Computed values

Formula  Space group  Case  lab value  Theory  Calculated band gap [eV]
Ga$_3$P$_2$Sb  #156  (0001) in-plane biaxial strain of -1%  Ga3P2Sb (alloy, F-43m): band gap = 1.7 eV (film, spectroscopic ellipsometry)  GGA-PBEsol  0.0
TiTa  #59  -  -  GGA-PBE  0.0
CaCd$_2$P$_2$  #164  uniaxial strain ε = -0.8% along [11$\bar{2}$0]  unstrained CaCd2P2 (P-3m1): band gap = 1.58 eV (powder, photoluminescence)  rSCAN  1.2
cubic lead(II) fluoride  -  -  band gap = 5.84 eV (298 K, reflectance)  GGA-PBE  4.4
CdZnSeTe  #156  (0001) in-plane biaxial strain of -0.5%  -  GGA-PBE  0.0
CdSnSiGeO$_7$  #1  uniaxial strain ε = +2.4% along [010]  -  HSE06@PBE  4.1
In$_2$SiGeO$_7$  #8  at the lattice parameters of Y$_2$SiGeO$_7$  -  r²SCAN  2.3
Ga3P2As  P3m1  +2.25% uniaxial strain along [0001]  -  HSE06@PBE  1.9
Zr$_4$CN$_3$  #166  (0001) in-plane biaxial strain of +2.4%  -  r²SCAN  0.0
hcp magnesium metal  #194  -  band gap = 0 eV (a metal, no gap)  vdW-DF2  0.0
wurtzite ZnO  P63mc  -  band gap = 3.37 eV (powder, 10 K, photoluminescence)  GW (G₀W₀@PBE)  2.0
ordered WSe$_{1.5}$Te$_{0.5}$  #12  -  -  HSEsol  1.3
CSi3  P-3m1  -  -  SCAN  0.0
tungsten disulphide  -  ultrathin sheet, -1% in-plane biaxial strain  -  WC  0.0
ordered In$_{0.75}$Ga$_{0.25}$P  #6  -  In0.75Ga0.25P (P63mc): band gap = 1.6 eV (nanostructure, 10 K, photoluminescence assigned to band-to-band emission)  PBEsol+D3(BJ)  0.5
T′-La$_2$PdO$_4$  -  -  -  optB86b-vdW  0.0
ScBa2TaO6  Pmm2  -  ScBa2TaO6 (Fm-3m): band gap = 4.66 eV (powder, diffuse reflectance)  HSE  2.5
Sr2SnTiO6  I4/m  -  -  HSE  4.5
antifluorite rubidium selenide  -  external pressure of 1 GPa  -  GGA-PBE  1.9
Pb2SnTiO6  P4/mmm  -  -  DFT-LDA  1.8
ordered Ge$_{1.5}$Si$_{1.5}$N$_4$  #146  (0001) in-plane biaxial strain of +1.5%  -  PBE0@PBE  4.6
Cu2Ga2S3Se  C2  C2 order with 42% unlike pairs  CuGaS1.5Se0.5 (alloy, I-42d): optical gap = 2.14 eV (absorption)  DFT-LDA  0.5
In$_2$AlGaMg$_2$O$_8$  #6  uniaxial strain ε = +1% along [001]  -  DFT-LDA  1.9
cubic sodium tantalum oxide  -  -  NaTaO3 (orthorhombic, Pnma): band gap = 4.1 eV (direct)  GGA-PBEsol  2.2
SnSi$_5$C$_6$  #8  biaxially strained by -3.6% in the (001) plane, cell otherwise fixed  -  GGA-PBEsol  1.7
ordered Ta$_{0.5}$Nb$_{0.5}$N  #25  -  -  optB86b-vdW  0.0
LiBiO$_2$  #166  -  -  DFT-LDA  1.2
Rb$_2$SnAs$_2$  #72  at the lattice parameters of Cs$_2$SnAs$_2$  -  HSE06@PBE  1.2
rock-salt NaCl  Fm-3m  -  band gap = 8.5 eV (rock-salt, approximate)  GGA-PBEsol  4.8
fluorite hafnia  -  -  HfO2 (monoclinic, P21/c): band gap = 5.7 eV  HSE03  5.1
ordered AlP$_{0.6}$As$_{0.4}$  #119  -  -  HSE  2.1
tungsten triselenide  #130  (001) in-plane biaxial strain of -3%  -  r2SCAN+rVV10  0.4